DFT results

r²SCAN gives the (110) surface of tetragonal intermetallic TiCoNiCu in P4mm (4.2 Å film) (remark: doubtful) a largest local spin magnetic moment μ_spin of 1.366 μB.
HSE gives ruthenium at the germanium position in post-perovskite MgGeO₃ (1 in 6) (remark: doubtful: differences from other cells or methods may come from unequal k-meshes, smearings or other settings) a largest local spin magnetic moment μ_spin of 1.303 μB.
MS-B86bl predicts that CaV2O5 in P21/m has a largest local spin magnetic moment μ_spin of 0.987 μB.
When Cs2NaFeCl6 (Fm-3m) is measured, the ordered moment is 3.4 μB (for Fe, 1.5 K, neutron powder diffraction). GGA-PBEsol predicts that double perovskite Cs₂NaFeCl₆ in Fm3̄m has a largest local spin magnetic moment μ_spin of 3.900 μB.
GGA-PBEsol gives the (112̄0) surface of trigonal PbRuTeO₆ in P312 (7.9 Å film) a largest local spin magnetic moment μ_spin of 0.773 μB.
r2SCAN+rVV10 predicts that the (001) surface of gamma-MnO2 in C2/m (15.0 Å film) (remark: not the ground state) has a largest local spin magnetic moment μ_spin of 2.682 μB.
HSE predicts that the (010) surface of MoBiO4 in Pnc2 (8.1 Å film) has a largest local spin magnetic moment μ_spin of 2.445 μB.
r²SCAN predicts that triclinic NaCuZr₂F₁₁ (sodium copper zirconium fluoride) in P1̄ has a largest local spin magnetic moment μ_spin of 0.813 μB.
r²SCAN predicts that the (101) surface of tetragonal intermetallic Mn₃Co₇ in P4/mmm (9.6 Å film) (remark: not the ground state) has a largest local spin magnetic moment μ_spin of 3.810 μB.
GGA-PBEsol predicts that the (001) surface of LiTiSi2O6 in C2/c (5.0 Å film) has a largest local spin magnetic moment μ_spin of 0.133 μB.
HSE12s gives the (101̄1) surface of ilmenite-type NaMnCl₃ (10.8 Å film) (remark: doubtful: the result may have an error that comes from the set-up or the analysis) a largest local spin magnetic moment μ_spin of 4.654 μB.
HSEsol predicts that a nanosheet of FeNb₂S₆ (iron niobium sulfide) has a largest local spin magnetic moment μ_spin of 2.995 μB.
HSE gives orthorhombic intermetallic Mo₂CoRh₅ in Amm2 (remark: doubtful) a largest local spin magnetic moment μ_spin of 2.224 μB.
HSE gives zinc at the aluminum position in double perovskite Sr₂AlTaO₆ in Fm3̄m (1 in 4) a largest local spin magnetic moment μ_spin of 0.152 μB.
PBEsol+SOC gives the (110) surface of cubic intermetallic HfCrFeAl in F4̄3m (4.3 Å film) a largest local spin magnetic moment μ_spin of 2.523 μB and a maximum absolute m_orb over all atomic sites of 0.035 μB.
r2SCAN+SOC predicts that the (010) surface of ZrVS4 in Pc (6.0 Å film) has a largest local spin magnetic moment μ_spin of 1.211 μB and a maximum absolute m_orb over all atomic sites of 0.019 μB.
PBEsol+D3(BJ) predicts that monoclinic Rb₅SrK₂Zn₄Ge₄ in Cm (far pair) has a largest local spin magnetic moment μ_spin of 0.000 μB.
r²SCAN predicts that tetragonal YbFe₂Ge₂ (ytterbium iron germanide) in I4/mmm has a largest local spin magnetic moment μ_spin of 2.757 μB.
GGA-PBEsol predicts that monoclinic SmMoO₄Cl in C2/m has a largest local spin magnetic moment μ_spin of 4.956 μB.
r2SCAN+D3(BJ)-ATM predicts that Zr substituting for Ba (6-fold site) in Ba3V2O8 in R-3m (8.33% Zr) (remark: doubtful: the cell's symmetry or starting geometry may have kept it from a lower structure) has a largest local spin magnetic moment μ_spin of 0.222 μB.
HLE16 predicts that cubic MgV₄S₈ (magnesium vanadium sulfide) in F4̄3m has a largest local spin magnetic moment μ_spin of 2.187 μB.
r2SCAN+rVV10 gives manganese at the ruthenium position (site 2 of 2) in 6H-BaRuO₃ in P6₃/mmc (1 in 6) a largest local spin magnetic moment μ_spin of 2.543 μB.
r²SCAN gives monoclinic Cs₂P₂MnSe₆ in P2₁/c a largest local spin magnetic moment μ_spin of 4.545 μB.
HSEsol gives a (111)-oriented slab of MoO₂ (molybdenum oxide) (about 8 Å thick) a largest local spin magnetic moment μ_spin of 1.429 μB.
DFT-LDA gives Li2MnBr2Cl2 in Pmm2 a largest local spin magnetic moment μ_spin of 4.284 μB.
rVV10 gives a sheet of Na2UI6 in R-3 (2 layers) a largest local spin magnetic moment μ_spin of 2.055 μB.
PBEsol+U gives tetragonal PuOF in P4/nmm (remark: doubtful: the result may have an error that comes from the set-up or the analysis) a largest local spin magnetic moment μ_spin of 4.323 μB.
r²SCAN predicts that H8Mn4P4SO19 in P1 (remark: not the ground state) has a largest local spin magnetic moment μ_spin of 3.778 μB.
r²SCAN predicts that a neutral vacancy on the fluorine sublattice (site 2 of 3) in tetragonal CrOF₃ in P4₁ (40-atom cell) (remark: doubtful: two programs disagree under PBEsol) has a largest local spin magnetic moment μ_spin of 1.628 μB.
r²SCAN predicts that platinum at the zinc position in B3 ZnO (1 in 16) has a largest local spin magnetic moment μ_spin of 1.123 μB.
Experiment gives CoC4N6 (Pnnm) an ordered moment of 2.67 μB (for Co, neutron powder diffraction). HSE predicts that tetragonal CoC₄N₆ in P4₂/mnm has a largest local spin magnetic moment μ_spin of 2.697 μB and a median of the energy distribution of optical transitions of 10.62 eV.
r2SCAN+rVV10 predicts that cubic Cs₂VBr₆ (cesium vanadium bromide) in Fm3̄m has a largest local spin magnetic moment μ_spin of 1.208 μB.